crystal, symmetry, system, method, remark, result, measured
Hf₂RuGe₂, P4/mbm, -, DFT-r2SCAN, -, mean atomic volume 17.0 Å³ per atom, -
La₃RuSn, P2₁/m, -, DFT-PBEsol, -, mean atomic volume 28.2 Å³ per atom, -
GaBNP, P3m1, "(11-20) facet, 4.8 Å film", DFT (LDA), -, theoretical band gap 1.18 eV, -
SrLaNiO₄, I4mm, "(100) facet, 3.8 Å film", DFT-r2SCAN, -, theoretical band gap 0.21 eV, -
LuAgTe₂, P-42₁m, -, optPBE-vdW, doubtful: it includes the strain energy of another functional's geometry, ΔHf -0.85 eV/atom, -
ScTaFe₄, F-43m, "Ta-site Nb, 1 in 4", PBEsol+DMFT, -, maximum dynamically screened moment of a d shell in the paramagnetic state 0.922 Bohr magnetons; maximum instantaneous local moment of a d shell 2.022 Bohr magnetons, -
Pt₃Cu₄Al, R3m, "(11-20) facet, 6.8 Å film", DFT-r2SCAN, -, surface energy per unit area 1.70 J/m², -
In6As5Sb, P-1, "S substituting for As (site 2 of 3), 1 in 10", PET-MAD-S 1.6 (machine-learned potential), -, ΔE_sub -1.10 eV, -
HfSiO₄, I4₁/amd, "Hf-site Ba, 1 in 8", DFT-HSE06, -, a-axis lattice constant 6.665 Å; c 6.060 Å; avg. dopant–NN distance (8 neighbors) 2.461 Å; change in average atomic volume 3.981 %, -
Ni₂GeO₄, Fd-3m, "O-site Cl, 1 in 32", MS-B86bl, -, net spin magnetization integrated over the cell 31 Bohr magnetons; largest atomic spin magnetic moment 1.653 Bohr magnetons, -
AuCu₅, Cmmm, -, DFT-HSE06, doubtful: it includes the strain energy of another functional's geometry, ΔHf -0.03 eV/atom, -
Rb2CdF2Cl2, I4/mmm, -, PET-MAD-S 1.6 (machine-learned potential), -, frequency of the lowest Γ-point optical mode (negative values denote imaginary frequencies) 57.78 cm-1, -
Ta₂AlC MAX phase, -, "(11-20) facet, 7.7 Å film", DFT-r2SCAN, -, mean nearest-neighbour distance 2.285 Å; vertical distance between the film's topmost and bottommost nuclei 6.149 Å; smallest interatomic separation 2.063 Å, -
BaMg₂LaCo, P4/mmm, "neutral vacancy on the La sublattice, 30-atom cell, from the pure elements", DFT-PBEsol, -, formation energy E_f 1.88 eV, -
IrCoZn₆, Pmm2, "Zn-site Mg (site 1 of 4), 1 in 24", DFT-PBEsol, -, electronic DOS in a window of about ±0.4 eV centered on the Fermi energy 0.436 states/eV per atom, -
Ca₂AuBi, Fm-3m, "(110) facet, 5.3 Å film", DFT-PBEsol, -, CBM depth below vacuum 3.14 eV, -
Ag₂In₂SSe₃, C2, "S-site Cl, 1 in 4", MACE-MPA-0 (machine-learned potential), -, ΔE_sub -0.33 eV, -
Zr₂Nb₂WC₅, Cm, "Zr-site Ti (site 2 of 2), 1 in 6", DFT-HSE06, -, electronic DOS in a window of about ±0.4 eV centered on the Fermi energy 0.243 states/eV per atom, -
Fe₃Ir, P4/mmm, "Ir-site Ni, 1 in 8", DFT-r2SCAN, -, ΔE_sub 0.56 eV, -
RuNi, P3m1, "Ni-site Cu (site 3 of 4), 6.25% Cu", DFT-r2SCAN, -, a-axis lattice constant 2.639 Å; c 16.22 Å; avg. dopant–NN distance (12 neighbors) 2.582 Å; change in average atomic volume 0.300 %, -
AgAlSe₂, P3m1, "(11-20) facet, 7.4 Å film", DFT-r2SCAN, -, theoretical minimum vertical band gap 2.500 eV, "bulk AgAlSe2 (I-42d): band gap 2.7 eV (powder, diffuse reflectance)"
Mg13Co, C2/m, "neutral Mg vacancy (site 1 of 5), 28-atom cell, Mg-rich", r²SCAN+rVV10, -, formation energy E_f 0.90 eV, -
K₂Cd₂STe₂, C2/m, -, DFT (LDA), -, theoretical largest energy gap near the Fermi level 1.302 eV; theoretical HOMO-LUMO gap 1.302 eV, -
BaMnP2O7, P-1, "neutral P vacancy (site 1 of 2), 44-atom cell, from the pure elements", DFT-r2SCAN, -, formation energy E_f 9.34 eV, -